DFT results

| compound | symmetry | system | theory | remark | result | observed |
|---|---|---|---|---|---|---|
| Cs2F6Si | Fm-3m | -2% uniaxial strain along [111] | r2SCAN+D3(BJ) | without LO-TO splitting | top zone-centre optical mode 722 cm^-1 | unstrained Cs2F6Si (Fm-3m): highest zone-centre phonon 723 cm⁻¹ (powder, infrared absorption in Nujol mull) |
| Sb2Se2SnTe2 | R-3m | -1.6% biaxial strain in the (0001) plane | PBEsol | - | atomic volume 27 Å³/atom | - |
| AlB2N3 | Cm | - | rev-vdW-DF2 | - | a-axis lattice constant 4.639 angstrom; b 7.941 angstrom; c lattice constant 3.192 angstrom; density ρ 2.794 g/cm³; mean nearest-neighbour (NN) spacing 1.521 angstrom; lattice angle β of the conventional cell 113.7 deg | - |
| Al5InSb6 | C222 | +2.4% uniaxial strain along [100] | PBEsol | - | strain-induced change in total energy 2.760 meV atom⁻¹; uniaxial stress (tension positive) 1.266 GPa | - |
| CdHg3O6Zn2 | P3m1 | at 9 GPa | HSE06 | - | theoretical energy gap 0.0 eV | - |
| CdMg3S3Te | P3m1 | -1% biaxial strain in the (0001) plane | HSE06@PBE | - | theoretical min. direct gap 1.668 eV | - |
| Ge2N2O | Cmc21 | -1.5% uniaxial strain along [001] | vdW-DF-C09 | - | electron effective mass m* 0.32 m_e | - |
| zinc-blende GaN | F-43m | - | PBEsol | - | longitudinal wave speed c_L in a polycrystal 7.328 km s⁻¹; polycrystalline transverse sound velocity 4.154 km s⁻¹; elastic Debye temperature θ_D 611.4 K | GaN (P63mc): transverse speed of sound 4.44 km/s (from the single-crystal elastic constants); GaN (wurtzite, P63mc): longitudinal speed of sound 8 km/s, Debye temperature 600 K |
| D022 Al3Ti | I4/mmm | at 6 GPa | PET-OMAD-S (machine-learned potential) | without LO-TO splitting | top zone-centre optical mode 363 cm^-1 | - |
| Pt3SSe7Ti | Pm | at 3 GPa | r2SCAN+D3(BJ) | - | a-axis lattice constant 6.230 angstrom; b 3.636 angstrom; c lattice constant 10.49 angstrom; density ρ 8.508 g/cm³; mean nearest-neighbour (NN) spacing 2.457 angstrom; min. Se–1NN distance 2.476 angstrom | - |
| BaGaGeH | P3m1 | - | PBEsol | - | E_f -0.6 eV atom⁻¹ | - |
| AsClCuGa | I212121 | -2.4% biaxial strain in the (100) plane, other dimensions held | PBE | - | strain-induced change in total energy 7.249 meV atom⁻¹; average in-plane stress (σ_xx + σ_yy)/2 (tensile > 0) -2.115 GPa | - |